compound, symmetry, theory, result, experiment
Al2CO, Pna21, r2SCAN, formation energy from the elements -1.43 eV per atom, -
Pb2Rh3S2, "R-3m, #166", anisotropic Eliashberg theory in PBEsol, anisotropic Eliashberg Tc 0.5 K, -
NaBiS2 (sodium bismuth sulfide), "Fd-3m, #227", HSE06, calculated direct gap Eg^dir 2.59 eV, "NaBiS2 (alloy, Fm-3m): band gap 1.4 eV (nanostructure, optical absorption)"
BiTl, "Pm-3m, #221", r²SCAN+rVV10, volume 30.2 Å³ per atom, -
AcSiBr, "P-3m1, #164", PBE, calculated density 5.63 g/cm3; ΔE vs. competing phases 5 meV per atom; E_coh per atom 4.47 eV per atom; DOS at EF 0.33 per eV per atom, -
α-germanium monotelluride, -, HSE06, calculated band gap Eg 0.72 eV, "optical gap 0.8 eV (crystalline, approximate absorption edge, probably Burstein-shifted above the true gap)"
Ba3In2P4, C2/c, HSE06, calculated band gap Eg 1.82 eV, -
CsMgBr3 (cesium magnesium tribromide), "P63/mmc, #194", HSE06, calculated band gap Eg 5.46 eV, -
CdNb2, "Fmmm, #69", PBE, calculated density 8.69 g/cm3; ΔE vs. competing phases 85 meV per atom; E_coh per atom 4.82 eV per atom; DOS at EF 0.82 per eV per atom, -
AlAuS3, "Pmma, #51", HSE06+D3, net spin moment 0.00 μB/atom, -
YSc3(BO3)4, R32, r²SCAN+rVV10, formation energy from the elements -3.33 eV per atom, -
PbBiO2I (lead bismuth oxyiodide), "Cmcm, #63", HSE06, calculated direct gap Eg^dir 3.36 eV, -